formula & symmetry & case & method & remark & result & experiment \\
\hline
face-centered cubic aluminum & - & - & GGA-PBEsol & - & volume 16 Å³/atom & volume 16.41 Å³/atom (diffraction) \\
ZrPtGe & F-43m & - & GW (G0W0@PBEsol) & - & calculated smallest direct gap 2.411 eV & - \\
rock-salt KCl & Fm-3m & - & r2SCAN meta-GGA & - & shear modulus (Hill average) 10.47 GPa; Young's modulus (Hill average) 26.32 GPa; elastic constant C11 45.47 GPa; elastic constant C12 4.32 GPa; elastic constant C44 6.42 GPa & shear modulus 9.3 GPa, Young's modulus 24 GPa (single crystal, 298 K, forged), C11 40 GPa (NaCl type, single crystal), C12 7.25 GPa (rocksalt), C44 6.3 GPa (cubic, single crystal) \\
Ga$_{2}$AlAs$_{3}$ & #119 & +0.75% uniaxial strain along [100] & PET-MAD-S 1.6 (machine-learned potential) & - & volume 23 Å³/atom & - \\
bct tin & #139 & - & GGA-PBEsol & - & volume 26 Å³/atom & volume 29.51 Å³/atom (diffraction) \\
CdPb2S2Se & I4/mmm & on the lattice of MgPb2S2Se & GGA-PBEsol & - & density of states within about 0.2 eV of the Fermi level 0.032 states/eV per atom & - \\
GaAlN$_{2}$ & #166 & - & GGA-PBE & doubtful & hole mass (harmonic mean over directions) 0.723 m_e & - \\
NiCuAl$_{2}$ & #123 & - & GGA-PBEsol & - & lowest optical phonon at the zone centre (negative if imaginary) 83.82 cm⁻¹; resistivity from phonons at 300 K (in the basal plane) 6.141 μΩ cm; resistivity from phonons at 300 K (along c) 6.411 μΩ cm; electron-phonon coupling constant λ 0.248; electrons' mean free path at 300 K 20.06 nm & - \\
rock-salt magnesium selenide & #225 & +1.8% shear strain between [110] and [001] & GGA-PBEsol & without LO-TO splitting & highest zone-center phonon frequency 190 cm-1 & - \\
zinc-blende indium phosphide & #216 & -0.75% biaxial strain in the (111) plane & GGA-PBEsol & - & lattice constant a 5.854 Å; density 4.829 g/cm³; mean distance to the nearest neighbour 2.533 Å; shortest distance from In to its first shell of neighbours 2.533 Å; longest distance from In to its first shell of neighbours 2.541 Å; strain normal to the (111) plane 0.466 % & unstrained InP (cubic -43m, F-43m): density 4787 kg/m³; unstrained InP (zincblende, F-43m): a = 5.869 Å (table headed low temperature) \\
zinc oxide & #216 & +1.2% uniaxial strain along [110] & r2SCAN meta-GGA & - & calculated band gap 1.1 eV & unstrained ZnO (zinc blende, F-43m): band gap 3.27 eV \\
TiSi2C3 & I-4m2 & +1% biaxial strain in the (001) plane & GGA-PBEsol & - & lowest optical phonon at the zone centre (negative if imaginary) 214.0 cm⁻¹; mean lattice thermal conductivity at 300 K 103.4 W/(m K); lattice thermal conductivity across the c axis at 300 K 128.3 W/(m K); mean lattice thermal conductivity at 300 K with a single isotope of each element 114.5 W/(m K) & - \\
Sn$_{4}$Sb$_{3}$As & #221 & - & GGA-PBE & - & highest zone-centre vibration of the computed cell 125.6 cm⁻¹ & - \\
Ge$_{2}$STe & #160 & -0.75% biaxial strain in the (0001) plane & PBE0@PBE & - & calculated band gap 1.3 eV & - \\
rock-salt strontium selenide & - & -2.4% uniaxial strain along [110], other dimensions held & DFT-LDA & doubtful & mean electron effective mass 0.34 m_e & - \\
Cu3AlRh2O6 & C2/m & - & GGA-PBEsol & - & shear modulus (Hill average) 54.91 GPa; Young's modulus (Hill average) 149.8 GPa; highest zone-centre vibration of the computed cell 694.4 cm⁻¹; energy of mixing from CuRhO2 and CuAlO2 in the R-3m structure -0.596 meV/atom; Poisson's ratio (Hill average) 0.364; longitudinal speed of sound in a polycrystal 6.267 km/s & - \\
GaAlSb$_{2}$ & #115 & +2.4% biaxial strain in the (001) plane & r2SCAN meta-GGA & - & lattice constant a 4.465 Å; lattice constant c 6.011 Å; density 4.716 g/cm³; mean distance to the nearest neighbour 2.690 Å; shortest distance from Ga to its first shell of neighbours 2.689 Å; longest distance from Ga to its first shell of neighbours 2.689 Å & - \\
silver aluminate & #194 & at 4 GPa & GGA-PBE & - & calculated smallest direct gap 2.807 eV & - \\
cooperite (platinum(II) sulfide) & - & -1.5% uniaxial strain along [001] & GGA-PBEsol & - & elastic constant C33 331.4 GPa; elastic constant C44 23.33 GPa; energy relative to the unstrained cell 2.442 meV/atom; uniaxial stress, positive in tension -2.797 GPa; Poisson's ratio (Hill average) 0.402; longitudinal speed of sound in a polycrystal 4.367 km/s & - \\
lithium zirconium nitride & #164 & - & GGA-PBEsol & - & lattice constant a 3.258 Å; lattice constant c 5.420 Å; density 4.436 g/cm³; mean distance to the nearest neighbour 2.104 Å; shortest distance from N to its first shell of neighbours 2.072 Å; longest distance from N to its first shell of neighbours 2.234 Å & a = 3.282, c = 5.46 Å \\
HfTi3N4 & Pm-3m & - & revPBE & - & density of states within about 0.4 eV of the Fermi level 0.408 states/eV per atom & - \\
ScAlN$_{2}$ & #156 & - & GGA-PBE & - & calculated smallest direct gap 3.116 eV & - \\
BaMg$_{2}$Sb$_{2}$ & #164 & - & GGA-PBEsol & - & volume 32 Å³/atom & volume 31.92 Å³/atom (diffraction) \\
In2GaN3 & P-3m1 & +1% biaxial strain in the (0001) plane & GFN1-xTB (tight binding) & - & volume 13 Å³/atom & - \\
B1 scandium nitride & - & - & GGA-PBE & - & volume 11 Å³/atom & volume 10.94 Å³/atom (diffraction) \\
rock-salt potassium fluoride & - & - & GW (G0W0@PBE) & - & calculated band gap 9.9 eV & band gap 10.8 eV \\
Lu$_{2}$VPO$_{8}$ & #119 & - & GGA-PBEsol & - & hole mass (harmonic mean over directions) 8.201 m_e; shear modulus (Hill average) 61.77 GPa; Young's modulus (Hill average) 162.9 GPa; highest zone-centre vibration of the computed cell 1012 cm⁻¹; energy of mixing from LuPO4 and LuVO4 in the I41/amd structure 6.099 meV/atom; Poisson's ratio (Hill average) 0.319 & - \\
diamond (carbon) & - & - & SCC-DFTB (tight binding) & - & volume 6 Å³/atom & volume 5.67 Å³/atom (313 K, diffraction) \\
rock-salt barium telluride & #225 & - & r2SCAN meta-GGA & - & formation energy -2.1 eV/atom & formation enthalpy -266 kJ/mol, or -1.38 eV/atom (NaCl type (B1), 298 K) \\
3R-calcium disilicide & #166 & -1.2% uniaxial strain along [11-20] & GGA-PBEsol & - & electrons' mean free path at 300 K 13.68 nm & - \\
Al$_{4}$AsSb$_{3}$ & #115 & - & GW (G0W0@PBE) & - & calculated smallest direct gap 1.489 eV & - \\
MgZnO$_{2}$ & #115 & - & HSEsol & - & calculated band gap 3.6 eV & Mg0.5Zn0.5O (alloy): band gap 4.5 eV (film, metastable solid solution) \\